1. Al4Zr2C5 (R-3m, #166), Mo incorporated on the Zr sublattice (MoZr), 1 out of 6: r2SCAN unit cell dimension a 3.322 Å, c lattice constant 40.91 Å, mean dopant–neighbour distance over the 6 closest atoms 2.311 Å, change in cell volume per atom -1.508 %
2. In4GaPSb4 (Cm, #8), (010) facet, thickness t = 8.9 Å: HSE06 conduction band minimum below the vacuum level 3.64 eV
3. BaPd2Bi3 (R-3m, #166), neutral N interstitial defect (N_i), simulation box of 24 atoms: LDA density of states within about 0.4 eV of the Fermi energy 0.476 states/eV per atom
4. MoIr2 (I41/amd, #141), (101) facet, thickness t = 7.6 Å: SCAN+rVV10 density of states within about 0.2 eV of the Fermi energy 0.997 states/eV per atom
5. FeCo3 (R-3m), neutral Co vacancy (next to 9 Co and 3 Fe), 36-atom cell: BEEF-vdW density of states within about 0.4 eV of the Fermi energy 1.098 states/eV per atom, spin polarization ratio near the Fermi energy -57.04 %, cell spin magnetic moment 64.7 μ_B, largest local magnetic moment (spin contribution) 2.470 μ_B
6. Nb2Co (I4/mcm), (101) surface, 3.8 Å film: PBEsol E_surf 2.79 J/m2
7. UNiGa5 (P4/mmm, #123): PBEsol (remark: not the ground state) unit cell dimension a 4.179 Å, c lattice constant 6.688 Å [experiment: a = 4.231, c = 6.774 Å (diffraction)]
8. Rb2HgO2 (I4/mmm, #139), (110) facet, thickness t = 5.8 Å: HSE12s+SOC (remark: doubtful: it includes the strain energy of another functional's geometry) E_surf 0.15 J/m2
9. LiZrRhSn (F-43m, #216), Ni incorporated on the Rh sublattice (NiRh), 1 out of 8: PBEsol (remark: doubtful: the moment doesn't fit the electron count, so bands are partly filled on this k-mesh) cell spin magnetic moment 0.716 μ_B, largest local magnetic moment (spin contribution) 0.093 μ_B
10. Mg2GaPN4 (Pmn21, #31): SevenNet-l3i5 (machine-learned potential) isotropic shear modulus μ (Hill approximation) 75.54 GPa, Young's modulus (Voigt–Reuss–Hill average) 193.8 GPa, Poisson's ratio (Voigt–Reuss–Hill average) 0.283
11. ordered GeTe0.25Se0.75 (R-3m, #166): rVV10 atomic volume 26.6 A^3/atom
12. Mg4Ga2N (I41/amd), (110) surface, 6.0 Å film: HSE06 (remark: doubtful: it includes the strain energy of another functional's geometry) E_surf 1.20 J/m2
13. ordered InAs0.4Sb0.6 (Cm, #8), (010) facet, thickness t = 6.7 Å: HSE06 conduction band minimum below the vacuum level 4.26 eV
14. Ba4Ca3Mg (P4/mmm), neutral Ca vacancy (12-fold site), 32-atom cell: HISS density of states within about 0.4 eV of the Fermi energy 1.108 states/eV per atom
15. AuGa, (10-10)-oriented film, thickness: approx. 10 Å: HSEsol+SOC density of states within about 0.2 eV of the Fermi energy 0.357 states/eV per atom
16. TiCuAl (P-6m2), (11-20) surface, 10.5 Å film: HSEsol calculated electronic band gap 0.00 eV
17. Pd2AuAl (P4/mmm), Li substituting for Pd, 1 in 16: HSE06 density of states within about 0.4 eV of the Fermi energy 0.261 states/eV per atom
18. Cd5STe4 (Imm2), (100) surface, 9.0 Å film: mBEEF calculated electronic band gap 1.86 eV
19. Y2FeGa6, (111)-oriented film, ~15 Å thick, indexed on the ordered crystal's axes: PBEsol unit cell dimension a 6.056 Å, mean nearest-neighbour (NN) spacing 2.538 Å, separation of the outermost nuclei along the surface normal 12.91 Å
20. ScAgTe2 (P-3m1, #164), (10-10) facet, thickness t = 10.8 Å: r2SCAN E_surf 0.48 J/m2
21. MnIr3Al2 (P-3m1, #164): r2SCAN bulk elastic modulus 239 GPa
22. MnS5F (P1, #1), freestanding sheet, 1 ML: rVV10 magnetic moment 0.50 μB/atom
23. Ta2Mo (C2/m, #12), (100) facet, thickness t = 8.0 Å: N12 density of states within about 0.2 eV of the Fermi energy 1.128 states/eV per atom
24. ScCuSe2 (P2/m), Br substituting for Se (next to 2 Cu and 3 Sc), 6.25% Br: LDA calculated max. energy gap near E_F 0.336 eV, calculated energy of the lowest unoccupied state relative to the highest occupied state 0.000 eV
25. Hg2ZnS2Se (Cm), Te substituting for S (site 4 of 4), 1 in 12: r2SCAN unit cell dimension a 13.75 Å, lattice parameter b 4.113 Å, c lattice constant 11.86 Å, mean dopant–neighbour distance over the 4 closest atoms 2.696 Å, change in cell volume per atom 1.964 %
26. Ba2Sr2RhAu (P-4m2, #115): PET-OMat-S (machine-learned potential) atomic volume 38.2 A^3/atom
27. HfTiTaPd (P4mm): PBEsol lowest zone-center optical phonon frequency (negative if imaginary) 112.4 cm⁻¹
28. ordered CdSe0.5Te0.5 (P4/nmm, #129), (100) facet, thickness t = 4.2 Å: SCAN+rVV10 VBM depth below vacuum 4.95 eV
29. Ba2AlSbO6 (Fm-3m): r2SCAN calculated max. energy gap near E_F 2.225 eV, calculated energy of the lowest unoccupied state relative to the highest occupied state 2.225 eV
30. Ni2AgIn2 (P3m1), (11-20) surface, 8.6 Å film: PBEsol vacuum work function 4.45 eV
31. H4Al2Si2O9 (P1, #1), freestanding sheet, 2L: rev-vdW-DF2 energy of cleavage 0.80 J/m2
32. Ti5V8 (R-3m, #166): MS0 density of states within about 0.4 eV of the Fermi energy 1.661 states/eV per atom